Simulation summary

We ran revPBE on Ca(OH)2 (calcium hydroxide) (space group No. 164) and found that its formation energy is -1.77 eV atom⁻¹. Experimentally, it has a formation enthalpy of -985 kJ/mol (trigonal). We ran B3LYP on Cd4As2Br3 (space group Pa-3) and found that its formation energy is -0.67 eV atom⁻¹. We ran r²SCAN0 on tetragonal strontium carbide and found that its theoretical electronic band gap is 3.91 eV. We ran DD-RSH-CAM with spin-orbit coupling on Ba3P3O10Cl (space group No. 29) (geometry optimized with r2SCAN) and found that its theoretical electronic band gap is 9.39 eV. We ran HSE06 with spin-orbit coupling on vacancy-ordered layered perovskite cesium bismuth bromide (based on the r²SCAN-rVV10 crystal structure) and found that its theoretical electronic band gap is 2.24 eV. Experiment gives it an optical gap of 2.58 eV (layered vacancy-ordered triple perovskite, powder, 300 K, diffuse reflectance). We ran r²SCANh on V2CAs (space group No. 194) and found that its cell parameter a is 3.098 Å and its lattice parameter c is 11.173 Å. Experimentally, V2CAs (P63/mmc) has a = 3.111, c = 11.39 Å (293 K, powder XRD). We ran r²SCAN on B1 yttrium nitride and found that its cell parameter a is 4.897 Å. In the lab, it shows a = 4.877 Å (NaCl type, 296 K). We ran optB88-vdW on β-LiAl (space group Fd-3m) and found that its formation energy is -0.25 eV atom⁻¹. Experiment gives LiAl (Fd-3m) a formation enthalpy of -48.6 kJ/mol (experimental value quoted from Barin's thermochemical tables). We ran r²SCAN0 on tetragonal thallium monosulfide (space group No. 140) and found that its cell parameter a is 7.874 Å and its lattice parameter c is 6.858 Å. Experiment gives TlS (I4/mcm) a = 7.77, c = 6.79 Å (TlSe type, polycrystal, X-ray diffraction). When zinc blende gallium antimonide is calculated with rVV10, the shear modulus of a randomly oriented polycrystal is 27.1 GPa, the orientation-averaged Young's modulus is 67.4 GPa, the isotropic Poisson's ratio is 0.242, the C11 is 68.6 GPa, the C12 is 31.0 GPa and the C13 is 31.0 GPa. As measured, it has a shear modulus of 34.2 GPa (isotropic average of measured elastic constants), a Young's modulus of 85 GPa (polycrystal, 298 K), a Poisson's ratio of 0.3 (sphalerite), a C11 of 88.5 GPa (ZnS type, single crystal, adiabatic) and a C12 of 40.4 GPa (cubic, 298 K). When chalcopyrite zinc germanium arsenide is calculated with HSE06+D3, the formation energy is -0.18 eV atom⁻¹. As measured, it has a formation enthalpy of -73.2 kJ/mol, or -0.19 eV/atom. We ran HSEsol on alpha-Bi2O2(SeO3) and found that its cell parameter a is 11.385 Å, its unit-cell edge length b is 16.235 Å and its lattice parameter c is 5.441 Å. When it is measured, a = 11.425, b = 16.244, c = 5.487 Å (293 K, diffraction, on the paper's own axes). When K2NiF4-type distrontium ruthenate is calculated with BLYP, the volume is 14.4 Å³ per atom. As measured, it has a volume of 13.60 Å³/atom (diffraction). We ran LAK on alpha-strontium metasilicate (space group No. 15) and found that its theoretical electronic band gap is 5.14 eV. When MnPSe3 (space group R-3) (on the r2SCAN+rVV10 structure) is calculated with B3LYP, the theoretical smallest valence-to-conduction band separation at the same k-point is 2.78 eV. In experiments on MnPSe3 (R-3), the band gap is 2.29 eV (295 K, optical transmission). When monoclinic bismuth manganite (space group No. 15) is calculated with BEEF-vdW, the theoretical electronic band gap is 0.00 eV. As measured, BiMnO3 (C2/c) has a band gap of 0.9 eV (monoclinic distorted perovskite, powder, soft X-ray emission and absorption). We ran PBE0 on Ba3Gd2P4S16 (space group No. 60) and found that its volume is 25.9 Å³ per atom. When it is measured, the volume is 24.87 Å³/atom (293 K, diffraction). When paraelectric antimony sulfoiodide is calculated with r²SCAN+rVV10, the ε_s is 120.0. Experimentally, SbSI (phase not stated) has a static permittivity of 2000 (273 K, at 100 kHz). We ran r²SCAN+D4 on Ni3S2 (space group R32) and found that its cell parameter a is 5.658 Å and its lattice parameter c is 7.038 Å. Experiment gives Ni3S2 (R32) a = 5.746, c = 7.134 Å (heazelwoodite, rhombohedral). When BaSn2S5 (space group No. 56) is calculated with vdW-DF3-opt2, the theoretical electronic band gap is 1.39 eV. Experiment gives BaSn2S5 (orthorhombic) a band gap of 2.35 eV (single crystal, approximate value). We ran revTPSS on CeIr2 (space group Fd-3m) and found that its cell parameter a is 7.529 Å. In the lab, it shows a = 7.571 Å (C15 Cu2Mg type). When TaFe2 (space group P63/mmc) is calculated with HSEsol, the μ_spin(Ta) is 0.48 Bohr magnetons and the μ_spin(Fe) is 2.96 Bohr magnetons. When B2 RhGa (space group Pm-3m) is calculated with GGA-PBE, the volume is 14.0 Å³ per atom. Experimentally, it has a volume of 13.55 Å³/atom (diffraction). We ran r²SCAN+D3 on CaTe2O5 (space group No. 14) and found that its volume is 16.6 Å³ per atom. Experimentally, it has a volume of 16.87 Å³/atom (293 K, diffraction).